{"compound": "TiSnS2Se2", "space_group": "C2/m, no. 12", "system": "(100) in-plane biaxial strain of +0.8%", "method": "r2SCAN+rVV10", "density of states within about 0.2 eV of the Fermi level [states/eV per atom]": 0.193, "energy relative to the unstrained cell [meV/atom]": 1.090, "mean in-plane stress, positive in tension [GPa]": 0.943}
{"compound": "PbCd4Se5", "space_group": "Imm2", "system": "-1.5% uniaxial strain along [001]", "method": "HSE06", "volume [Å³/atom]": 30.9}
{"compound": "In5AlP3Sb3", "space_group": "Amm2, no. 38", "method": "AM05", "density of states within about 0.4 eV of the Fermi level [states/eV per atom]": 0.382}
{"compound": "Ta3NbO10", "space_group": "Cm, no. 8", "system": "(001) in-plane biaxial strain of -0.8%", "method": "HSE06", "calculated band gap [eV]": 3.55}
{"compound": "CuIn2PtO6", "space_group": "R3, no. 146", "method": "MACE-MPA-0 (machine-learned potential)", "elastic constant C44 [GPa]": 31.59, "Poisson's ratio (Hill average)": 0.384, "longitudinal speed of sound in a polycrystal [km/s]": 4.914, "transverse speed of sound in a polycrystal [km/s]": 2.133, "elastic Debye temperature [K]": 313.1}
{"compound": "Ca4ZnTe4S", "space_group": "Immm, no. 71", "method": "HSE06", "volume [Å³/atom]": 29.2}
{"compound": "Cr4Cd2CAs", "space_group": "P-3m1, no. 164", "method": "r²SCAN", "remark": "not the ground state; doubtful", "bulk modulus [GPa]": 157}
{"compound": "bismuth oxyselenide", "space_group": "I4/mmm, no. 139", "method": "PET-OMat-S (machine-learned potential)", "volume [Å³/atom]": 19.1, "experiment": "volume 18.49 Å³/atom (diffraction)"}
{"compound": "Sc2ZrNiCu2Al3", "space_group": "Amm2, no. 38", "system": "(100) biaxial strain, ε∥ = +2.25%, ε⊥ = 0", "method": "r2SCAN+rVV10", "density of states within about 0.2 eV of the Fermi level [states/eV per atom]": 0.494, "energy relative to the unstrained cell [meV/atom]": 12.25, "mean in-plane stress, positive in tension [GPa]": 5.203}
{"compound": "HgSnSeTe", "space_group": "P63mc", "method": "LDA", "remark": "doubtful: the gap is so narrow that the bands may be inverted", "hole mass (harmonic mean over directions) [m_e]": 0.303}
{"compound": "ZrAgSi2", "space_group": "P4/nmm", "method": "PBEsol", "volume [Å³/atom]": 16.5}
{"compound": "K4InBrCl4", "space_group": "Cm, no. 8", "system": "(001) in-plane biaxial strain of +1.2%", "method": "r²SCAN", "longest distance from In to its first shell of neighbours [Å]": 3.267, "strain normal to the (001) plane [%]": -0.890}
{"compound": "TiVS2Se2", "space_group": "P-3m1", "system": "on the lattice of HfVS2Se2", "method": "PBEsol+DMFT", "largest lasting moment of a d shell in the paramagnet [μB]": 0.898, "largest instantaneous moment of a d shell [μB]": 1.992, "mass enhancement of the quasiparticles": 1.873}
{"compound": "Lu2Ni8ZnAu", "space_group": "P-4m2, no. 115", "method": "N12", "density of states within about 0.4 eV of the Fermi level [states/eV per atom]": 0.911}
{"compound": "GaBNSb", "space_group": "Cmm2, no. 35", "system": "at the lattice parameters of GaBNAs", "method": "mTASK", "calculated smallest direct gap [eV]": 0.725}
{"compound": "ZrNi3Si2", "space_group": "C2/m", "method": "HSE06", "calculated band gap [eV]": 0.00}
{"compound": "PdMoO4", "space_group": "P2/c, no. 13", "method": "r²SCAN", "density [g/cm³]": 6.425, "mean distance to the nearest neighbour [Å]": 1.883, "lattice constant a [Å]": 4.702, "lattice constant b [Å]": 5.915, "lattice constant c [Å]": 4.952, "β of the conventional cell [°]": 91.66}
{"compound": "MoNi9As2", "space_group": "P4/mmm, no. 123", "system": "(110) in-plane biaxial strain of +1.2%", "method": "r²SCAN", "strain normal to the (110) plane [%]": -1.064}
{"compound": "C5H7N11O6", "space_group": "P-1, no. 2", "system": "3 GPa", "method": "HSE06+D3(BJ)", "remark": "doubtful: the cell isn't fully relaxed", "volume [Å³/atom]": 8.8, "experiment": "C5H7N11O6 (P-1) at ambient pressure: volume 9.97 Å³/atom (150 K, diffraction)"}
{"compound": "Ta7TiAu4", "space_group": "I4mm, no. 107", "method": "PET-OMat-S (machine-learned potential)", "shear modulus (Hill average) [GPa]": 56.94, "Young's modulus (Hill average) [GPa]": 154.6, "elastic constant C11 [GPa]": 292.9, "elastic constant C12 [GPa]": 100.7, "elastic constant C13 [GPa]": 149.4, "elastic constant C33 [GPa]": 241.8}
{"compound": "Cr4Mo3", "space_group": "C2/m, no. 12", "system": "(001) biaxial strain, ε∥ = +2.25%, ε⊥ = 0", "method": "r²SCAN", "density of states within about 0.2 eV of the Fermi level [states/eV per atom]": 0.705, "energy relative to the unstrained cell [meV/atom]": 24.86, "mean in-plane stress, positive in tension [GPa]": 12.81}
{"compound": "YWO4", "space_group": "I41/a, no. 88", "system": "3 GPa", "method": "r²SCAN", "change in volume [%]": -2.237}
{"compound": "La2IrIn8", "space_group": "P4/mmm, no. 123", "system": "ε_[110] = -2%, uniaxial", "method": "r²SCAN", "volume [Å³/atom]": 25.1, "experiment": "unstrained La2IrIn8 (P4/mmm): volume 24.79 Å³/atom (293 K, diffraction)"}
{"compound": "La2YMn4Sn4", "space_group": "Immm, no. 71", "system": "6 GPa", "method": "HISS", "remark": "not the ground state", "density of states within about 0.4 eV of the Fermi level [states/eV per atom]": 0.454, "spin polarisation near the Fermi level [%]": -55.38, "largest spin moment on one atom [μB]": 4.435}
{"compound": "Cu2SnS2Se", "space_group": "Cmc21, no. 36", "method": "PBEsol", "remark": "without LO-TO splitting", "highest zone-center phonon frequency [cm-1]": 343}
{"compound": "Ti2NiLi5", "space_group": "I4/mmm", "system": "on the lattice of Ti2NiZn5", "method": "r²SCAN", "mean distance to the nearest neighbour [Å]": 2.550, "mean distance from the Li site to its 12 nearest neighbours [Å]": 2.677}
{"compound": "CaCu2S2", "space_group": "P-3m1, no. 164", "method": "r²SCAN", "mean electron effective mass [m_e]": 0.22}
{"compound": "Ce2O2S", "space_group": "P-3m1, no. 164", "system": "(0001) in-plane biaxial strain of +1%", "method": "PBEsol", "remark": "doubtful: the average over energy may be far from the value at the Fermi level itself, and can even change the other way", "spin polarisation near the Fermi level [%]": 86.21}
{"compound": "Ce2GeCl2", "space_group": "P-3m1, no. 164", "system": "6 GPa", "method": "r2SCAN+D3(BJ)", "volume [Å³/atom]": 24.4}
{"compound": "TiRuPt2Si5", "space_group": "P3m1, no. 156", "system": "ε_[0001] = -0.75%, uniaxial", "method": "MACE-MPA-0 (machine-learned potential)", "volume [Å³/atom]": 16.2}
{"compound": "VHf2SSe5", "space_group": "Cm, no. 8", "method": "r2SCAN+D3(BJ)", "volume [Å³/atom]": 23.0}
{"compound": "LiHfCoGe", "space_group": "F-43m", "method": "MACE-MPA-0 (machine-learned potential)", "lowest optical phonon at the zone centre (negative if imaginary) [cm⁻¹]": 184.0}